1. Cd5S2Se2Te (#160): PET-MAD-S 1.6 (machine-learned potential) shear modulus (Hill average) 15.89 GPa, Young's modulus (Hill average) 43.05 GPa, elastic constant C11 72.05 GPa, elastic constant C12 41.28 GPa, elastic constant C13 34.49 GPa, elastic constant C33 79.52 GPa
2. Cs4BeBi2 (#166): PET-OMat-S+D3(BJ) (machine-learned potential) lowest optical phonon at the zone centre (negative if imaginary) 22.36 cm⁻¹
3. MgZn2O3 (#156): PET-OMAD-S+D3(BJ) (machine-learned potential) volume 11.6 Å³ per atom
4. GaAl2N3 (I-4m2): RS-DDH calculated smallest direct gap 4.931 eV; vs experiment: GaAl2N3 (alloy, P63mc): band gap = 4.87 eV (film, optical transmittance and reflectance)
5. LaCuGa6 (#123), at the lattice parameters of LaAgGa6: r2SCAN density of states within about 0.2 eV of the Fermi level 0.234 states/eV per atom
6. TaRh2Al (#123): r2SCAN (remark: without LO-TO splitting) highest zone-center phonon 340 cm⁻¹
7. LiYPtPb (F-43m): LDA (remark: without LO-TO splitting) highest zone-center phonon 316 cm⁻¹
8. CsAlS2 (#15), uniaxially strained by +1.6% along [010]: r2SCAN calculated band gap 4.05 eV
9. Ac4N2Te3 (#12): AM05 hole mass (harmonic mean over directions) 1.188 m_e
10. Sc3SbSe2 (#71), under an applied pressure of 0.5 GPa: PBEsol lowest optical phonon at the zone centre (negative if imaginary) 66.19 cm⁻¹
11. W2TiMoTe8 (#187), uniaxially strained by +0.75% along [11-20]: HISS (remark: doubtful) calculated band gap 0.22 eV
12. AuRhCu2 (#123): PBEsol density of states within about 0.2 eV of the Fermi level 0.758 states/eV per atom, mean Fermi velocity 3.412 10⁵ m/s, shear modulus (Hill average) 44.17 GPa, Young's modulus (Hill average) 123.2 GPa, elastic constant C11 278.4 GPa, elastic constant C12 128.3 GPa